First-principles data

| compound | symmetry | system | theory | remark | result | lab value |
|---|---|---|---|---|---|---|
| SnF₂ (stannous fluoride) | Fm3̄m | - | PBE | - | crystal density 5.087 g/cm3; ⟨dNN⟩ 2.552 Å; a 5.893 Å; shortest Sn nearest-neighbor distance 2.552 Å | SnF2 (monoclinic, C2/c): density = 4.87 g/cm³ (single crystal) |
| ordered InTe₀.₁₂₅S₀.₁₂₅Se₀.₇₅ | R3m | -3% equibiaxial strain in (0001) | PET-OMat-S+D3(BJ) (machine-learned potential) | - | average volume per atom 28.6 Å³/atom | - |
| TiWSi₂ | Pmc2₁ | - | rSCAN | - | N(E) within ~0.2 eV of EF 0.662 states/eV per atom | - |
| ordered Sc₀.₅In₀.₅N | R3̄m | +2% equibiaxial strain in (101̄0) | PET-OMAD-S+D3(BJ) (machine-learned potential) | - | frequency of the lowest Γ-point optical mode (negative values denote imaginary frequencies) 127.6 1/cm | - |
| ZrSnO4 | C2 | - | HSE06 | - | calculated smallest valence-to-conduction band gap at the same k-point 4.360 eV | - |
| CuGeSeTe | P4/mmm | - | SCAN | - | N(E) within ~0.2 eV of EF 0.445 states/eV per atom; average vF 6.298 10⁵ m/s | - |
| CuSrBaO₃ | Imm2 | -1.5% equibiaxial strain in (001) | PBEsol | - | average volume per atom 15.4 Å³/atom | - |
| ordered HfS₁.₅Se₀.₅ | - | free-standing 2D crystal, uniaxially strained in-plane by +0.75%, normal to a shortest lattice vector | HSE06@PBE | - | ionization energy 6.53 eV | - |
| ordered Sn₀.₅Si₀.₅SSe | - | free-standing 2D crystal, +2.4% in-plane biaxial strain | PBEsol | - | elastic strain energy 12.74 meV atom⁻¹; average in-plane stress σ2D (+ tensile, − compressive) 2.290 N/m | - |
| CdMg3S3Se | P3m1 | - | PBEsol | - | elastic Debye temperature θD 271.4 K | - |
| cubic cesium germanium chloride | - | - | r2SCAN | - | direction-averaged hole mass mh (harmonic mean) 0.090 m₀ | - |
| MoSeS | C2/m | +1% biaxial strain in the (100) plane | r2SCAN+rVV10 | doubtful | CBM effective mass 0.67 m₀ | - |
| Al₂BiLaO₆ | P4/nbm | - | PBE+D3 | doubtful: it includes the strain energy of another functional's geometry | ΔE vs. I4̄2m order 3.409 meV atom⁻¹ | - |
| ordered W₀.₇₅Mo₀.₂₅O₃ | Cm | ε_[100] = -1.2%, uniaxial | PBEsol | doubtful | CBM effective mass 0.36 m₀ | - |
| delta-SnAu | - | ε_[112̄0] = -2%, uniaxial | LAK | - | average volume per atom 24.9 Å³/atom | unstrained SnAu (P63/mmc): volume = 22.35 Å³/atom (diffraction) |
| YNbO₄ (yttrium niobate) | P4̄m2 | - | LDA | - | enthalpy of formation -3.42 eV/atom | - |
| Co₃RuSi₈ | Cmmm | - | LDA | - | a 7.536 Å; lattice parameter b 10.88 Å; length of lattice vector c 3.745 Å; crystal density 5.435 g/cm3; ⟨dNN⟩ 2.289 Å | - |
| GaVO₄ (gallium vanadate) | Cmmm | - | LAK | - | direction-averaged hole mass mh (harmonic mean) 1.754 m₀ | - |
| ordered CuBr₀.₅I₀.₅ | Pmc2₁ | - | SevenNet-l3i5 (machine-learned potential) | - | frequency of the lowest Γ-point optical mode (negative values denote imaginary frequencies) 30.40 1/cm | - |
| α-tantalum hemicarbide | - | - | r2SCAN | doubtful: it includes the strain energy of another functional's geometry | enthalpy of formation -0.73 eV/atom | formation enthalpy = -197.5 kJ/mol (298 K) |
| NbRuCoAg | Pmmm | - | MACE-MPA-0 (machine-learned potential) | doubtful: it relaxed to a cell whose proportions differ from the given one's by over 8% | frequency of the lowest Γ-point optical mode (negative values denote imaginary frequencies) 101.3 1/cm | - |
| BrF₃ (bromine trifluoride) | Cmc2₁ | +1% equibiaxial strain in (001) | HSE06@PBE | - | calculated smallest valence-to-conduction band gap at the same k-point 4.024 eV | - |
| alpha-sodium hydroxide | - | +1.5% equibiaxial strain in (001) | r2SCAN | - | direction-averaged hole mass mh (harmonic mean) 1.491 m₀; elastic strain energy 0.386 meV atom⁻¹; average in-plane normal stress (+ tensile, − compressive) 0.947 GPa | - |
| ZrLi₄CO₆ | C2 | - | r2SCAN | - | average volume per atom 10.9 Å³/atom | - |
| ordered Ba₀.₅Sr₀.₅TiO₃ | Pm | +1.6% equibiaxial strain in (100) | vdW-DF-cx | - | CBM effective mass 0.59 m₀ | - |
| Ba4PbSn5O15 | P4/mmm | - | r2SCAN | - | CBM effective mass 0.22 m₀ | - |
| HfGeTe4 | Cmc21 | - | r2SCAN | - | calculated smallest valence-to-conduction band gap at the same k-point 0.701 eV | - |
| NiAg | P-6m2 | - | PET-OMat-S (machine-learned potential) | without LO-TO splitting | highest-frequency Γ mode without LO–TO splitting 228 1/cm | - |
| TeSe3 | P4/mmm | - | PET-OMAD-S (machine-learned potential) | - | frequency of the lowest Γ-point optical mode (negative values denote imaginary frequencies) 64.53 1/cm | - |
| Ti2VCN2 | C2/m | - | PW91 | - | N(E) within ~0.4 eV of EF 0.438 states/eV per atom | - |
| ordered Hf₀.₅Zr₀.₅Cl₄ | P2 | - | PBE+D3(BJ) | - | a 6.199 Å; lattice parameter b 7.391 Å; length of lattice vector c 6.324 Å; crystal density 3.349 g/cm3; ⟨dNN⟩ 2.389 Å; conventional unit-cell parameter β 108.7 degrees | - |
| ordered MnSe₀.₇₅Te₀.₂₅ | - | free-standing 2D crystal, uniaxial Δa/a0 = -0.75%, with a the shortest lattice vector | PBEsol | doubtful | work function 4.18 eV | - |